Calculated properties

* D019 WIr3 in P63/mmc: DFT (r2SCAN) lattice constant a 5.520 Å, lattice constant c 4.405 Å, density 21.73 g/cm³, mean distance to the nearest neighbour 2.718 Å, mean distance from W to its 12 nearest neighbours 2.740 Å [measured: a = 5.499, c = 4.394 Å (powder, time-of-flight neutron diffraction)]
* Nd$_{2}$InTl intermetallic in P4/mmm: DFT (PBEsol) lattice constant a 3.835 Å, lattice constant c 7.667 Å, density 8.949 g/cm³, mean distance to the nearest neighbour 3.317 Å, mean distance from Tl to its 8 nearest neighbours 3.328 Å
* InSb$_{2}$Te$_{4}$, two-dimensional structure, parallel-stacked bilayer, Te on top of Sb: r²SCAN+D3(BJ) lattice constant a 4.288 Å, mean distance to the nearest neighbour 3.028 Å, height between the outermost atoms 25.02 Å, spacing of the two layers' centres 14.03 Å
* B1 lead(II) selenide: DFT (PBEsol) lattice constant a 6.102 Å, density 8.364 g/cm³, mean distance to the nearest neighbour 3.051 Å, mean distance from Se to its 6 nearest neighbours 3.051 Å [measured: a = 6.124 Å, density 8.269 g/cm³ (clausthalite, X-ray)]